At the DFT (PBEsol) level, Hg2STe [Pmc21] (on the lattice of Pb2STe) shows a mean distance to the nearest neighbour of 2.553 Å and a mean distance from the Hg site to its first shell of neighbours of 3.169 Å.
According to PET-MAD-S 1.6 (machine-learned potential), BaCdSeTe [R3m] has an energy of formation of -1.34 eV/atom.
At the DFT (r2SCAN) level, monoclinic PtFe2 [No. 12] (at 3 GPa) shows a net moment of 2.04 μB/atom.
According to MACE-MPA-0 (machine-learned potential), Pb2Ta2O7 [C2/m] (remark: doubtful: it relaxed to a cell whose proportions differ from the given one's by over 8%) has a lowest optical phonon at the zone centre (negative if imaginary) of 47.47 cm⁻¹.
According to PBEsol+SOC, cubic PtCo4W [No. 216] has a density of states within about 0.2 eV of the Fermi level of 1.518 states/eV per atom, a largest spin moment on one atom of 0.676 μB and a largest orbital moment on one atom, in size of 0.043 μB.
According to PET-OMat-S (machine-learned potential), Cu2GeTe3 [Imm2] (at 2 GPa) has a volume of 26.5 Å³/atom.
At the r2SCAN0 level, zinc-blende CdS [F-43m] shows a theoretical smallest direct gap of 3.103 eV. In the lab, it shows a band gap of 2.42 eV (sphalerite, 298 K).
At the MVS level, trigonal Al2H2FBr3 [No. 156] shows a hole mass (harmonic mean over directions) of 1.499 m_e.
At the DFT (r2SCAN) level, tetragonal In8Zn [No. 139] (at 2 GPa) shows a volume of 24.0 Å³/atom.
According to HSE12s, hexagonal V2CTe [No. 194] has a bulk modulus of 161 GPa.
At the hybrid DFT (HSE06) level, orthorhombic USSe [No. 62] (+1% uniaxial strain along [100]) shows a net moment of 0.67 μB/atom. Experimentally, unstrained USSe (Pnma) has a saturation moment per atom of 0.3633 μB (2 K, SQUID magnetometry).
At the MS0 level, orthorhombic Si7C [No. 25] shows a volume of 17.3 Å³/atom.
At the r2SCAN+D3(BJ) level, orthorhombic C6H15Cl3CuN2O [No. 33] (at 1.5 GPa) shows a volume of 8.9 Å³/atom. When C6H15Cl3CuN2O (Pna21) at ambient pressure is measured, the volume is 9.76 Å³/atom (93 K, diffraction).
According to DFT (PBEsol), rhombohedral NdNaO2 [No. 166] has a lattice constant a of 3.504 Å, a lattice constant c of 16.57 Å, a density of 5.633 g/cm³, a mean distance to the nearest neighbour of 2.401 Å, a shortest distance from O to its first shell of neighbours of 2.348 Å and a longest distance from O to its first shell of neighbours of 2.561 Å.
At the DFT-LDA level, Mn2FeGe [P4/mmm] shows a net moment of 1.41 μB/atom.
According to DFT (r2SCAN), tetragonal SnBeCdMgS4 [No. 82] has a hole mass (harmonic mean over directions) of 0.469 m_e.
At the DFT (PBEsol) level, CaCoNiGe2 [I-4m2] (-1% biaxial strain in the (001) plane) shows a lattice constant a of 3.924 Å, a lattice constant c of 10.22 Å, a density of 6.393 g/cm³, a mean distance to the nearest neighbour of 2.471 Å, a shortest distance from Ca to its first shell of neighbours of 3.071 Å and a longest distance from Ca to its first shell of neighbours of 3.222 Å.
According to DFT (r2SCAN), cubic Cu5O8 [No. 216] (remark: doubtful) has an energy of formation of -0.42 eV/atom.
According to mBEEF, trigonal TaMo2VSe8 [No. 156] (+1.5% uniaxial strain along [11-20]) has a net moment of 0.15 μB/atom.
At the TM level, monoclinic Cd3Au8 [No. 12] (on the lattice of Au8Ag3) shows a density of states within about 0.4 eV of the Fermi level of 0.281 states/eV per atom.
At the OFR2 level, trigonal PtIrBaO6 [No. 149] (+1% biaxial strain in the (0001) plane) shows a volume of 15.2 Å³/atom.
At the hybrid DFT (HSE06) level, tetragonal Zn2GePbP4 [No. 82] shows a theoretical smallest direct gap of 1.273 eV and a hole mass (harmonic mean over directions) of 0.174 m_e.
According to hybrid DFT (HSE06), rhombohedral Al3GaIn3P7 [No. 160] (+2% biaxial strain in the (0001) plane) has a theoretical band gap of 1.84 eV.
According to hybrid DFT (HSE06), monoclinic MgBaAsO4F [No. 15] has a theoretical smallest direct gap of 6.026 eV.